CuGa2Cl8 (P21/c): calculated and measured properties

Volume. Calculations give 25.46 Å³/atom with r2SCAN+rVV10 and 25.41 Å³/atom with r2SCAN+U+rVV10. In the lab it is 26.94 Å³/atom (diffraction).